Task: estimate the DFT (r2SCAN) result for Na15Sn4 (I-43d).
Answer: compression modulus 16 GPa

Q: What does DFT (r2SCAN) give for RbCdB3O6 (C2/c)?
A: The CBM effective mass is 0.59 m_e.

Task: estimate the r2SCAN+rVV10 result for ScSe2S (Cmcm).
Answer: average volume per atom 20 Å³/atom

Q: What does DFT (r2SCAN) give for Y3Pd7Ag2 (R-3m)?
A: The 4d orbital population per Y atom (occupied states) is 1.8, the normalized first moment of the occupied Y 4d projected density of states about E_F is -2.63 eV, the 4d orbital population per Pd atom (occupied states) is 9.3, the normalized first moment of the occupied Pd 4d projected density of states about E_F is -2.94 eV, the 4d orbital population per Ag atom (occupied states) is 9.8 and the normalized first moment of the occupied Ag 4d projected density of states about E_F is -5.11 eV.

Q: What does DFT (r2SCAN) give for Sr3Au2Zn9 (Immm)?
A: The free-carrier plasma energy without interband screening is 4.27 eV, the minimum unscreened ħω_p over polarizations is 3.96 eV, the lowest plasmon excitation energy is 10.76 eV, the plasmonic figure of merit −ε′/ε″ at 633 nm is 0.77, the solar absorptivity of the opaque material is 30 % and the luminous transmittance T_lum for a 10 nm thin film is 28 %.

Task: estimate the DFT (r2SCAN) result for Pd3Zn2Si (Cmmm).
Answer: free-carrier plasma energy without interband screening 6.70 eV, minimum unscreened ħω_p over polarizations 6.33 eV, lowest plasmon excitation energy 17.61 eV, plasmonic figure of merit −ε′/ε″ at 633 nm 1.8, solar absorptivity of the opaque material 28 % and luminous transmittance T_lum for a 10 nm thin film 56 %

Task: estimate the DFT (r2SCAN) result for RhSi2 (Cmce).
Answer: PDOS(E_F) of rhodium 4d orbitals per eV per atom of Rh 0.20 and PDOS(E_F) of silicon 3p orbitals per eV per atom of Si 0.13

Task: estimate the DFT (r2SCAN) result for Y8NSe3S3 (R-3m).
Answer: density of states at the Fermi energy 0.31 per eV per atom

Q: What does DFT (r2SCAN) give for TaV2WMo5 (Cmc21)?
A: The density of states at the Fermi energy is 0.50 per eV per atom.

Task: estimate the r2SCAN+rVV10 result for Ba3Pd4Bi2 (C2/m).
Answer: interband part of Im ε(ω) at a photon energy of 0.5 eV 11, interband part of Im ε(ω) at a photon energy of 0.75 eV 17, interband part of Im ε(ω) at a photon energy of 1 eV 20, interband part of Im ε(ω) at a photon energy of 1.25 eV 19, interband part of Im ε(ω) at a photon energy of 1.5 eV 15 and interband part of Im ε(ω) at a photon energy of 2 eV 12

Q: What does DFT (r2SCAN) give for KO2 (potassium superoxide) (Immm)?
A: The average volume per atom is 17 Å³/atom.
Measurements on KO2 (I4/mmm) find a volume of 18.16 Å³/atom (diffraction).

Task: estimate the DFT (r2SCAN) result for Sr2LaTaN4 (Pmn21).
Answer: enthalpy of formation -1.4 eV atom⁻¹